DFT results

With MS0, we obtain for orthorhombic AlGaNAs (Pmm2, no. 25) (44% unlike-species pairs, Pmm2 ordering) a formation energy of -0.39 eV per atom. With rVV10, we obtain for coronene (C24H12) (under an applied pressure of 3 GPa) a V/N of 8.3 Å3/atom. As measured, C24H12 (P21/c) at ambient pressure has a volume of 9.92 Å³/atom (diffraction). With PET-OMat-S (machine-learned potential), we obtain for tetragonal Cr5Re2 (I4/mmm, no. 139) (remark: without LO-TO splitting) a highest-frequency Γ mode without LO–TO splitting of 313 1/cm. Calculations on rhombohedral perovskite BiAlO3 (biaxial ε∥ = +1%, (10-10) plane) with DFT-HSE06 yield a lattice parameter c of 13.49 angstrom, a density of 8.379 g/cm3, a ⟨dNN⟩ of 1.943 angstrom, a minimum first-shell distance around Bi of 2.243 angstrom, a longest Bi–X distance (X = first-shell neighbor) of 2.612 angstrom and a lattice strain perpendicular to the (10-10) planes of -0.555 %. In the lab, unstrained BiAlO3 (R3c) shows a = 5.375, c = 13.391 Å (powder). In the lab, unstrained BiAlO3 (perovskite, R3c) shows a density of 8.201 g/cm³ (from unit-cell volume).